LAK run on Th7Rh3 [P63mc] finished: lattice constant a = 10.166 Å, lattice constant c = 6.482 Å [experiment: a = 10.028, c = 6.293 Å (diffraction)]
rVV10 run on caesium triborate [P212121] finished: lattice constant a = 6.141 Å, lattice constant b = 8.524 Å, lattice constant c = 9.309 Å [experiment: a = 6.18, b = 8.48, c = 9.17 Å (diffraction, on the paper's own axes)]